Calculated properties

Q: What does Boltzmann equation in r2SCAN give for MgCdZn2O4 (space group I-42m)?
A: The share of the lattice thermal conductivity that is tunnelling between modes in r2SCAN at 300 K is 1.09 %, the ratio of the best direction's lattice thermal conductivity to the worst's at 300 K by the Boltzmann equation in r2SCAN is 1.31, the lattice thermal conductivity in its worst direction at 300 K by the Boltzmann equation in r2SCAN is 11.83 W/(m K), the mean width of the phonons, as a share of their frequency, in r2SCAN at 300 K is 1.1 % and the mean lattice thermal conductivity at 300 K by the Boltzmann equation in r2SCAN is 14.25 W/(m K).

Q: What does HSE06+D3 give for Bi₃Te₂Se (space group P3̄m1) (temperature: 300)?
A: The share of the heat-carrying phonons' scattering that is by four-phonon collisions at 300 K by the Boltzmann equation in HSE06 is 10.9 % and the free path beyond which half of the heat is carried at 300 K by the Boltzmann equation in HSE06 is 15.7 nm.

Task: estimate the HSE06 result for alpha-KNO₃ (space group Pnma).
Answer: volume 16.5 Å³ per atom
In experiments on it, the volume is 15.96 Å³/atom (298 K, diffraction).

Q: What does r2SCAN give for K₂NaTlO₃ (space group P2₁/c) (gap: HSE06, wavelength: 250, thickness: 500)?
A: The calculated Kane energy of the transition across the least direct gap is 0.94 eV.

Q: What does r2SCAN give for Sc₂S (space group P4/nmm)?
A: The root-mean-square Fermi velocity is 3.79 10⁵ m/s, the plasma frequency along a is 3.16 eV, the plasma frequency along b is 3.16 eV and the plasma frequency along c is 2.12 eV.

Q: What does r2SCAN give for Mg2SiO4 (space group Fd-3m)?
A: The shear modulus is 129 GPa and the Young's modulus is 316 GPa.
In the lab, it shows a shear modulus of 120 GPa (ringwoodite, 298 K). In the lab, Mg2SiO4 (orthorhombic, Pnma) shows a Young's modulus of 201 GPa (293 K, polycrystal average from single-crystal data).

Task: estimate the HSE06 result for alpha-CsReO₄.
Answer: calculated least direct gap 5.89 eV

Q: What does HSE06 give for PbAl4O8 (space group C2/m)?
A: The energy of formation is -2.54 eV per atom.

Q: What does r2SCAN give for the (021) surface of Zr2Ni6Cu (space group C2/m) (no spin)?
A: The work function is 4.28 eV.

Task: estimate the r2SCAN+rVV10 result for the (101̄3) facet of BaGeTeO₆ (space group P6̄c2).
Answer: surface energy 1.12 J/m²

Q: What does r2SCAN give for Pt₅InP (space group P4/mmm)?
A: The root-mean-square Fermi velocity is 6.37 10⁵ m/s, the plasma frequency along a is 3.24 eV, the plasma frequency along b is 3.24 eV and the plasma frequency along c is 3.90 eV.

Q: What does r2SCAN+rVV10 give for Pd₂Te₃ (space group R3̄m)?
A: The plasma frequency along a is 4.94 eV, the plasma frequency along b is 4.94 eV, the plasma frequency along c is 3.29 eV and the highest plasma frequency of any direction is 4.94 eV.

Task: estimate the r2SCAN+rVV10 result for 1T-MoS₂ (space group P3̄m1).
Answer: shear modulus 38 GPa and Young's modulus 92 GPa
When MoS2 (phase not stated) is measured, the Young's modulus is 270 GPa (single and few-layer).

Q: What does G0W0@r2SCAN give for ordered MgGe₀.₅Si₀.₅N₂ (space group Pmn2₁) (start: r²SCAN)?
A: The excess of the least direct gap over the band gap by G0W0 from r2SCAN is 0.00 eV.

Task: estimate the r2SCAN+U+rVV10 result for the (111) facet of Ba₂TiOF₆ (space group Cc).
Answer: surface energy 0.44 J/m²

Q: What does r2SCAN+rVV10 give for the (101̄) facet of Rh₂In₅ (space group C2/m)?
A: The work function is 4.22 eV.

Task: estimate the a device simulation on DFT inputs result for α-Bi₄(P₂Se₆)₃ (wavelength: 630, thickness: 600, diameter: 10, bias: 0.5, gap: HSE06, bands: semilocal, electron mobility: 10) (remark: with an input set by hand).
Answer: mobility of electrons in the photodiode 10.0 cm²/(V s)

Q: What does HSE06 give for RbVO₃ (space group Pbcm)?
A: The energy of formation is -2.41 eV per atom.

Task: estimate the DFT (HSE06) result for LiNi3O4 (space group C2/m) (start: HSE06).
Answer: band gap of the HSE06 run from which G0W0 starts 1.59 eV

Task: estimate the r2SCAN+D4 result for Bi3Se4 (space group R-3m).
Answer: net moment 0.00 μB per atom

Task: estimate the PBEsol result for half-Heusler MgNiSb (space group F4̄3m).
Answer: density 6.27 g/cm³, energy above competing phases -47 meV/atom and states at Fermi level 0.48 per eV per atom

Task: estimate the r2SCAN result for TaGeSi (space group P3₂12).
Answer: shear modulus 136 GPa and Young's modulus 326 GPa

Q: What does r2SCAN give for MgV₄Os₅ (space group P4/mmm) (remark: the magnetic order is undecided)?
A: The largest atomic moment is 0.25 μB, the magnetisation is 0.05 T, the size of the spin polarisation at Fermi level is 15 % and the lead of parallel spins over the best other order is 0.0 meV per magnetic atom.

Q: What does phonons alone in r2SCAN, at 300 K give for ScGe (space group Cmcm)?
A: The mean free path of electrons at 300 K in r2SCAN, with any correction for spin-orbit coupling is 8.3 nm and the phonon-limited resistivity at 300 K is 21.77 μΩ cm.

Task: estimate the r2SCAN result for Ti₃C₂Sb (space group P6₃/mmc).
Answer: width of the hyperbolic range of photon energy 0.00 eV, chroma C* 10, lightness L* 72, redness a* 10, yellowness b* 1 and least plasma energy over polarisations 2.76 eV

Q: What does Boltzmann equation in the hybrid HSE06, with Lu's mass set to 45 give for Lu₄Hf₃O₁₂ (space group P1̄) (temperature: 300, mass of: Lu, mass: 45.0)?
A: The mean lattice thermal conductivity at 300 K by the Boltzmann equation in HSE06, with one element's mass changed is 2.57 W/(m K), the lattice thermal conductivity in its best direction at 300 K by the Boltzmann equation in HSE06, with one element's mass changed is 3.06 W/(m K), the lattice thermal conductivity in its worst direction at 300 K by the Boltzmann equation in HSE06, with one element's mass changed is 2.16 W/(m K), the ratio of the best direction's lattice thermal conductivity to the worst's at 300 K by the Boltzmann equation in HSE06, with one element's mass changed is 1.42, the mean lattice thermal conductivity with one isotope of each element at 300 K by the Boltzmann equation in HSE06, with one element's mass changed is 2.58 W/(m K) and the mean width of the phonons, as a share of their frequency, at 300 K by the Boltzmann equation in HSE06, with one element's mass changed is 2.83 %.

Q: What does PBEsol give for the (112̄0) facet of Cu₂HfGa (space group P6₃/mmc)?
A: The surface energy is 1.98 J/m².

Q: What does HSE06 give for KPt₂Se₃ (space group R3̄m)?
A: The calculated band gap is 1.62 eV.

Q: What does r2SCAN give for ordered Hf₀.₅Zr₁.₅C (space group R3̄m)?
A: The density is 7.66 g/cm³, the energy above competing phases is 6 meV/atom, the cohesive energy is 7.19 eV/atom and the states at Fermi level is 0.30 per eV per atom.

Task: estimate the Boltzmann equation in r2SCAN+rVV10 result for SiSe₂ (space group P2₁/c).
Answer: share of the lattice thermal conductivity that is tunnelling between modes at 300 K by the Boltzmann equation in r2SCAN 10.29 %, ratio of the best direction's lattice thermal conductivity to the worst's at 300 K by the Boltzmann equation in r2SCAN 2.78, lattice thermal conductivity in r2SCAN with dispersion forces at 300 K in the worst direction 0.621 W/(m K), mean width of the phonons, as a share of their frequency, in r2SCAN with dispersion forces at 300 K 1.3 % and mean lattice thermal conductivity at 300 K by the Boltzmann equation in r2SCAN 1.21 W/(m K)

Task: estimate the r2SCAN result for Hg₅OS₄ (space group I4̄m2).
Answer: energy of formation -0.20 eV per atom

Q: What does r2SCAN give for BaCu₂GeS₄ (space group P3₁21)?
A: The energy of formation is -0.97 eV per atom.